At the HSE06@PBE level, ordered Ba₀.₅Sr₀.₅ZrO₃ [P4/mmm] (+2% (001) biaxial strain) shows a calculated smallest direct gap of 5.278 eV.
At the GW (G0W0@PBE) level, rock-salt caesium fluoride [Fm3̄m] shows a calculated smallest direct gap of 8.587 eV.
At the hybrid DFT (HSE06) level, ordered AlP₀.₅Sb₀.₅ [P4̄m2] shows a calculated smallest direct gap of 1.231 eV.
Measurements on InP (F-43m) find a band gap of 1.42 eV (zincblende, 0 K). At the PBE+SOC level, zinc-blende indium monophosphide [F4̄3m] shows a calculated smallest direct gap of 0.418 eV.
According to HSE06@PBE, GaNbC₂ (gallium niobium carbide) [P6₃mc] (-1.5% (112̄0) biaxial strain) has a calculated smallest direct gap of 1.277 eV.
Experimentally, Al0.5In0.5N (alloy, wurtzite, P63mc) has an optical gap of 2.56 eV (film, sputtered on sapphire, degenerate n-type 10^20-10^21 cm-3, Burstein-Moss shifted). According to HSE06@PBE, InAlN2 [P3m1] (-1.5% uniaxial strain along [0001]) has a calculated smallest direct gap of 2.204 eV.
At the HSE06@PBE level, ordered W₀.₇₅Mo₀.₂₅Se₁.₅Te₀.₅ [Pm] (-0.8% (001) biaxial strain) shows a calculated smallest direct gap of 1.354 eV.
According to DFT (PBE), Ba₂MgB₆O₁₂ [R3̄] (at 4.5 GPa) has a calculated smallest direct gap of 5.845 eV.
At the DFT (r2SCAN) level, KLaZrTiO₆ [I4̄] (+1.5% (001) biaxial strain) shows a calculated smallest direct gap of 2.947 eV.
According to GW (G0W0@PBEsol), tetragonal yttrium oxide chloride has a calculated smallest direct gap of 6.692 eV.
According to DFT (PBEsol), ScNiP (scandium nickel phosphide) [F4̄3m] has a calculated smallest direct gap of 1.374 eV.
According to HSE06@PBE, ordered MoSe₁.₇₅S₀.₂₅ [Cm] has a calculated smallest direct gap of 1.562 eV.
According to HSE06@PBE, SnGe₄Si [C2] (+3.6% [100]/[010] shear strain) (remark: doubtful: the k-points may have missed a band edge, or a crossing of bands) has a calculated smallest direct gap of 1.061 eV.
When BAs (F-43m) is measured, the smallest direct gap is 4.12 eV (298 K, ellipsometry). At the TASK level, c-boron monoarsenide shows a calculated smallest direct gap of 3.487 eV.
According to DFT (PBEsol), ordered Cd₀.₅Zn₀.₅Te [I4̄2d] has a calculated smallest direct gap of 0.926 eV.
According to HSE06@PBE, SrAl₂ZrO₆ (strontium aluminum zirconium oxide) [Imm2] (at 3 GPa) has a calculated smallest direct gap of 5.460 eV.
Measurements on Cs2AgInBr6 (Fm-3m) find an optical gap of 2.36 eV (powder, diffuse reflectance). At the HSE03 level, cubic double perovskite caesium silver indium bromide shows a calculated smallest direct gap of 0.963 eV.
In experiments on TlCl (Pm-3m), the smallest direct gap is 3.42 eV. At the HSE06@PBE level, B1 thallium monochloride shows a calculated smallest direct gap of 2.876 eV.
At the HSE06@PBE level, B6P [R-3m] (+1% biaxial strain in the (10-10) plane) (remark: doubtful: the step to a band edge, which was taken from another method's bands, may not hold here) shows a calculated smallest direct gap of 3.498 eV.
At the hybrid DFT (HSE06) level, CuAlTi₂O₆ (copper aluminum titanium oxide) [R3] (-2.25% (0001) biaxial strain) shows a calculated smallest direct gap of 2.209 eV.
At the DFT (PBEsol) level, a sheet of ScSbSeTe2 shows a calculated smallest direct gap of 0.854 eV.
At the HSE06@PBE level, ordered Rb₀.₇₅Na₀.₂₅MgF₃ [Im3̄m] shows a calculated smallest direct gap of 8.858 eV.
According to DFT (PBE), Ga3PAs2 [Imm2] has a calculated smallest direct gap of 0.579 eV.
According to DFT (PBE), Al₃BSb₄ [P4̄3m] (remark: doubtful: the gap is so narrow that the bands may be crossed or inverted) has a calculated smallest direct gap of 0.525 eV.
At the HSEsol level, ScInN2 [P4/mmm] (-1% uniaxial strain along [110]) shows a calculated smallest direct gap of 2.074 eV.
At the SCAN level, AlBNP [P3m1] shows a calculated smallest direct gap of 1.784 eV.
Experimentally, CaTiO3 (orthorhombic perovskite, Pnma) has a smallest direct gap of 3.5 eV (Gamma-Gamma, approximate). According to GW (G0W0@PBE), cubic calcium titanium trioxide [Pm3̄m] has a calculated smallest direct gap of 3.789 eV.
According to DFT (PBEsol), ScLuO3 [P3m1] has a calculated smallest direct gap of 4.153 eV.
At the DFT (PBEsol) level, Al3Ga3WO12 [R3] (at 6 GPa) shows a calculated smallest direct gap of 3.196 eV.
As measured, unstrained HfO2 (monoclinic, P21/c) has a smallest direct gap of 5.61 eV (powder, 300 K, diffuse reflectance). According to WC, monoclinic hafnium(IV) oxide ([010] axis strained uniaxially by +2%) has a calculated smallest direct gap of 4.029 eV.
At the DFT (PBEsol) level, ordered In₀.₂₅Al₀.₇₅As [Pm] (at 0.5 GPa) shows a calculated smallest direct gap of 1.186 eV.
According to DFT (PBE), CaMgOS [R3m] (at 5 GPa) has a calculated smallest direct gap of 2.373 eV.